We ran PBE0@PBE on Ca2PbO4 (Pbam) and found that its theoretical direct band gap is 3.693 eV.
When wurtzite GaSb (P63mc) is calculated with B3LYP (remark: doubtful: the run may have ended in a false, metastable or unconverged electronic or spin state), the theoretical direct band gap is 0.355 eV. In the lab, GaSb (P63mc) shows a band gap of 0.84 eV (nanostructure, monochromated valence EELS onset).
When CdO₆Sn₅ (#8) (-1.5% uniaxial strain parallel to [100]) is calculated with HSE06+D3(BJ), the theoretical direct band gap is 1.874 eV.
We ran PBEsol on Al₂LaO₁₂Sc₅ (#8) and found that its theoretical direct band gap is 3.968 eV.
When CuPt-ordered Ga₀.₅Al₀.₅As (+1.2% uniaxial strain parallel to [0001]) is calculated with PBE0@PBE, the theoretical direct band gap is 2.213 eV.
We ran rev-vdW-DF2 on O₃SrTi (#74) and found that its theoretical direct band gap is 1.861 eV. As measured, O3SrTi (Pm-3m) has a smallest direct gap of 3.74 eV (photoelectrolysis quantum efficiency).
When ordered In₀.₂₅Ga₀.₂₅Al₀.₅Sb (#8) (+1% uniaxial deformation along [001], cell otherwise fixed) is calculated with HSE06@PBE, the theoretical direct band gap is 1.008 eV.
When a 2D slab of MoSe₂ is calculated with HSE06, the theoretical direct band gap is 2.062 eV.
We ran PBE0@PBE on Li2TaNbO6 (C2) (+1% uniaxial strain along [001]) and found that its theoretical direct band gap is 6.604 eV.
When InAlO3 (R3m) is calculated with HSE06@PBE, the theoretical direct band gap is 3.866 eV.
When SnSi4C5 (Cm) is calculated with PBE0+D3(BJ)-ATM, the theoretical direct band gap is 2.907 eV.
When K₂Te₃ (#62) is calculated with PBEsol (remark: doubtful: the k-points may have missed a band edge, or a crossing of bands), the theoretical direct band gap is 0.764 eV.